Ca5Ge3H (I4/mcm): calculated and measured properties

Lattice constant c: calculated: DFT (PBE) 14.51 Å; r2SCAN meta-GGA 14.43 Å | measured: 14.66 Å
Lattice constant a: calculated: DFT (PBE) 7.756 Å; r2SCAN meta-GGA 7.722 Å | measured: 7.722 Å